Simulation summary

* rock-salt LaSb (space group Fm3̄m): DFT-LDA ΔHf -1.29 eV/atom [experiment: formation enthalpy = -261.1 kJ/mol (300 K, direct-reaction isoperibol calorimetry)]
* CaCrRh2 (space group P4/mmm): DFT (PBEsol) elastic constant C12 76.96 GPa, elastic constant C13 103.7 GPa, elastic constant C33 210.5 GPa, elastic constant C44 53.45 GPa, maximum spin magnetic moment on a single atom 1.872 μ_B, Poisson's ratio (Voigt–Reuss–Hill average) 0.318
* HfRhIn5 (space group P4/mmm): WC electronic density of states near the Fermi level (within about 0.2 eV) 0.417 states/eV per atom
* Sr₃HfTiO₇ (space group I4mm): WC average electron effective mass 0.65 m₀
* Hg₂PoTe (space group P4/mmm), [110] axis strained uniaxially by +1%: r2SCAN meta-GGA average lateral strain -0.254 %
* Ti2MnIr2PdMg2 (space group P-4m2): DFT (PBEsol) volume per atom 14.4 Å³ per atom
* CuAg3Mo2Te8 (space group F222), +2% biaxial strain in the (010) plane, other dimensions held: HSE06 hybrid DFT calculated direct band gap 0.752 eV
* CrCo₂Ni₉ (space group P4/mmm): MGGAC net magnetic moment μ 0.97 Bohr magnetons per atom
* LaRe2B2 (space group I4/mmm): DFT (PBEsol) calculated band-gap energy 0.00 eV
* TiBi₂Sb (space group Cmc2₁): r2SCAN meta-GGA crystal density 9.598 g/cm^3, mean distance to the closest neighbouring atom 2.981 Å, cell parameter a 4.008 Å, unit cell dimension b 10.66 Å, c lattice constant 9.520 Å, average of the 9 shortest interatomic distances from the Ti site 3.031 Å
* Ag₃Ru₄ (space group R3̄m): vdW-DF2 volume per atom 17.1 Å³ per atom
* MoVS₄ (space group R3m): r²SCAN+D3(BJ) electronic density of states near the Fermi level (within about 0.2 eV) 0.170 states/eV per atom, DOS spin polarization near EF -68.60 %, maximum spin magnetic moment on a single atom 0.986 μ_B